Computed values

We ran SevenNet-l3i5 (machine-learned potential) on Ir6Zn3Al2Ga in Immm (+1.2% shear, axes [001] and [010]) (remark: without LO-TO splitting) and found that its highest zone-center phonon is 314 cm⁻¹.
When GdTaO4 in P2/c (+2% biaxial strain in the (001) plane) is calculated with DFT (r2SCAN) (remark: without LO-TO splitting), the highest zone-center phonon is 791 cm⁻¹.
We ran DFT-PBEsol on TaNbRu in I4mm (remark: without LO-TO splitting) and found that its highest zone-center phonon is 238 cm⁻¹.
When MgZn5S4Se2 in P3m1 is calculated with DFT-PBEsol (remark: without LO-TO splitting), the highest zone-center phonon is 368 cm⁻¹.
We ran DFT-PBEsol on W2GeSi3 in Cm (remark: without LO-TO splitting) and found that its highest zone-center phonon is 426 cm⁻¹.
In the lab, Bi2Se3 (rhombohedral tetradymite, R-3m) shows a highest zone-centre phonon of 178.2 cm⁻¹ (single crystal, 10 K, Raman scattering). When Bi2Se3 in R-3c is calculated with DFT-PBEsol (remark: without LO-TO splitting), the highest zone-center phonon is 171 cm⁻¹.
We ran PET-MAD-S 1.6 (machine-learned potential) on FrRbAg2Te2 in P-3m1 (+1.12% shear, axes [11-20] and [1-100]) (remark: without LO-TO splitting) and found that its highest zone-center phonon is 126 cm⁻¹.
We ran DFT (r2SCAN) on BaNiO3 in P63mc (uniaxial [1-100] strain of +2.4%) (remark: doubtful; without LO-TO splitting) and found that its highest zone-center phonon is 646 cm⁻¹.
When NaBe4Sb3 in R-3m is calculated with DFT-PBEsol (remark: without LO-TO splitting), the highest zone-center phonon is 513 cm⁻¹.
When Ni3C in R-3c (biaxially strained by +1% in the (10-10) plane) is calculated with DFT (r2SCAN) (remark: without LO-TO splitting), the highest zone-center phonon is 684 cm⁻¹.
Experiment gives NiTiO3 (R-3) a highest zone-centre phonon of 705 cm⁻¹ (powder, Raman spectroscopy). We ran SevenNet-l3i5 (machine-learned potential) on ilmenite NiTiO3 in R-3 (remark: not the ground state; without LO-TO splitting) and found that its highest zone-center phonon is 660 cm⁻¹.
We ran PET-OMat-S (machine-learned potential) on CaLaAg2As2 in P-3m1 (remark: without LO-TO splitting) and found that its highest zone-center phonon is 190 cm⁻¹.
When RhTeS2 in C2/m (biaxially strained by +2.4% in the (001) plane) is calculated with PET-OMat-S (machine-learned potential) (remark: without LO-TO splitting), the highest zone-center phonon is 327 cm⁻¹.
We ran DFT (LDA) on Sc4As3S in Cmmm (remark: without LO-TO splitting) and found that its highest zone-center phonon is 293 cm⁻¹.
When MgHgBeS3 in Imm2 is calculated with DFT (r2SCAN) (remark: without LO-TO splitting), the highest zone-center phonon is 530 cm⁻¹.
We ran hybrid DFT (HSE06) on NbCo3Al2 in P4/mmm (remark: without LO-TO splitting) and found that its highest zone-center phonon is 396 cm⁻¹.
When Y3AlO in Pm-3m is calculated with BEEF-vdW (remark: without LO-TO splitting), the highest zone-center phonon is 405 cm⁻¹.
When NbFe2Ni in P4/mmm (2.5 GPa) is calculated with DFT-PBEsol (remark: without LO-TO splitting), the highest zone-center phonon is 285 cm⁻¹.
When La2Zn4AlGa3 in C222 is calculated with PET-OMat-S (machine-learned potential) (remark: without LO-TO splitting), the highest zone-center phonon is 251 cm⁻¹.
When cubic Laves phase LaPt2 is calculated with DFT (r2SCAN) (remark: without LO-TO splitting), the highest zone-center phonon is 197 cm⁻¹.
When Cu7Ga in Fm-3m is calculated with hybrid DFT (HSE06) (remark: without LO-TO splitting), the highest zone-center phonon is 233 cm⁻¹.
We ran DFT (r2SCAN) on HCdOF in Pnma (remark: without LO-TO splitting) and found that its highest zone-center phonon is 3670 cm⁻¹.
When Mg2NiAl3 in P63/mmc is calculated with DFT-PBEsol (remark: without LO-TO splitting), the highest zone-center phonon is 470 cm⁻¹.
We ran DFT (r2SCAN) on Al3PAsSb in P3m1 (+1.6% biaxial strain in the (11-20) plane) (remark: without LO-TO splitting) and found that its highest zone-center phonon is 418 cm⁻¹.
We ran DFT-PBEsol on Ga7NAs6 in I-4m2 (remark: without LO-TO splitting) and found that its highest zone-center phonon is 401 cm⁻¹.
We ran hybrid DFT (HSE06) on In4NAs3 in Amm2 (remark: without LO-TO splitting) and found that its highest zone-center phonon is 447 cm⁻¹.
When La2CuAsS5 in Ima2 is calculated with PET-OMat-S (machine-learned potential) (remark: without LO-TO splitting), the highest zone-center phonon is 366 cm⁻¹.
We ran DFT-PBEsol on SrCaZrPbO6 in R3 (uniaxial [1-100] strain of +1.6%) (remark: without LO-TO splitting) and found that its highest zone-center phonon is 686 cm⁻¹.
When CdInPSe in R3m is calculated with DFT (r2SCAN) (remark: without LO-TO splitting), the highest zone-center phonon is 302 cm⁻¹.
In experiments on Lu2S3 (R-3c), the highest zone-centre phonon is 312 cm⁻¹ (doped, highest Raman peak). When Lu2S3 in Pnma is calculated with rVV10 (remark: without LO-TO splitting), the highest zone-center phonon is 341 cm⁻¹.
We ran HSE12 on Zn3Y in Pm-3m (remark: without LO-TO splitting) and found that its highest zone-center phonon is 185 cm⁻¹.
As measured, unstrained HgS (P3121) has a highest zone-centre phonon of 342 cm⁻¹ (Raman and infrared spectroscopy). We ran HSE06+D3(BJ) on alpha-HgS (biaxially strained by -1.6% in the (11-20) plane) (remark: without LO-TO splitting) and found that its highest zone-center phonon is 349 cm⁻¹.